| compound | space group | system | experiment | method | result |
|---|---|---|---|---|---|
| PbSbO₂I | Cmcm, orthorhombic | - | PbSbO2I (alloy, I4/mmm): band gap = 2.48 eV (UV/Vis diffuse reflectance) | PBE0 | calculated band gap 3.2 eV |
| RuSn | Cmmm, orthorhombic | - | - | hybrid DFT (HSE06) | calculated band gap 0.0 eV |
| AuAl | Pnma | (010) surface, 8.8 Å film | - | DFT (PBEsol) | surface energy 1.3 J/m² |
| Mo3S2Se3Te | Cm | - | - | rVV10 | volume 21 Å³ per atom |